DFT-PBEsol predicts that SrGeSe2 in Pmc2_1, no. 26 (on the lattice of SrSnSe2) has a calculated VBM–CBM gap of 0.89 eV.
DFT-PBEsol predicts that SnMgCu2S2Se2 in C2, no. 5 (remark: doubtful: the gap is so narrow that the bands may be crossed or inverted) has a calculated VBM–CBM gap of 0.10 eV.
HLE17 predicts that W2TiS2Se2Te2 in P3m1 has a calculated VBM–CBM gap of 0.00 eV.
DFT-PBEsol predicts that ordered In0.25Ga0.75P0.5Sb0.5 in Cmm2, no. 35 (+3% uniaxial strain along [100]) has a calculated VBM–CBM gap of 0.00 eV.
CAM-B3LYP predicts that WIn6O12 in R-3, no. 148 (-0.75% biaxial strain in the (11-20) plane) has a calculated VBM–CBM gap of 6.89 eV.
N12 gives zinc nitride in R-3c, no. 167 a calculated VBM–CBM gap of 0.00 eV. Experimentally, Zn3N2 (cubic, Ia-3) has a band gap of 1.23 eV (film).
r²SCAN+SOC gives InPd6V in P4/mmm, no. 123 a calculated VBM–CBM gap of 0.00 eV.
rev-vdW-DF2 gives SrCdPBr in R3m, no. 160 a calculated VBM–CBM gap of 1.22 eV.
DFT-PBEsol gives IrCo6Ti5 in Cmmm (on the lattice of IrCo6Ni5) a calculated VBM–CBM gap of 0.00 eV.
HSEsol predicts that NaBi2TaO6 in R3 (R3 order with 46% unlike pairs) has a calculated VBM–CBM gap of 3.65 eV.
r²SCAN+D4 gives Be2Zn3Te5 in R3m a calculated VBM–CBM gap of 2.23 eV. When Be2Zn3Te5 (alloy, F-43m) is measured, the smallest direct gap is 2.97 eV (film, doped, 295 K, optical absorption edge).
DFT (LDA) predicts that NbAlPb2O6 in Fm-3m, no. 225 (+2.4% uniaxial strain along [110], other dimensions held) has a calculated VBM–CBM gap of 2.40 eV.
hybrid DFT (HSE06) predicts that Mg6BeTe7 in R3, no. 146 has a calculated VBM–CBM gap of 3.32 eV.
WC predicts that Nb2WGe2Si4 in C2/m, no. 12 (+3% uniaxial strain along [001]) has a calculated VBM–CBM gap of 0.00 eV.
TASK gives CdCuNaS2 in P3m1, no. 156 (at 3 GPa) a calculated VBM–CBM gap of 1.35 eV.
hybrid DFT (HSE06) gives SrTe3 in P-421m a calculated VBM–CBM gap of 1.26 eV.
MN12-SX predicts that PtNbS4 in P2/m, no. 10 has a calculated VBM–CBM gap of 0.00 eV.
hybrid DFT (HSE06) predicts that ilmenite zinc metastannate (at 10 GPa) has a calculated VBM–CBM gap of 3.67 eV. Experimentally, ZnSnO3 (R-3) at ambient pressure has an optical gap of 3.7 eV (at an unstated temperature, by optical absorption).
hybrid DFT (HSE06) gives alpha-molybdenum(VI) oxide in Pnma, no. 62 a calculated VBM–CBM gap of 2.99 eV. Measurements on it find an optical gap of 3.05 eV.
hybrid DFT (HSE06) predicts that BaLaNO in R3m (-1.6% biaxial strain in the (0001) plane) has a calculated VBM–CBM gap of 1.82 eV.
LMBJ gives ordered NaSe0.5S0.5 in P6_3mc, no. 186 (+1.6% biaxial strain in the (10-10) plane) a calculated VBM–CBM gap of 2.18 eV.
DFT (LDA) predicts that C4H8I4Sn in P-42_1c, no. 114 has a calculated VBM–CBM gap of 2.94 eV.
hybrid DFT (HSE06) gives In3Pd4Co in P2/m, no. 10 a calculated VBM–CBM gap of 0.00 eV.
DFT (r2SCAN) gives Zn6PbTe7 in R3m, no. 160 (on the lattice of PbCd6Te7) a calculated VBM–CBM gap of 0.53 eV.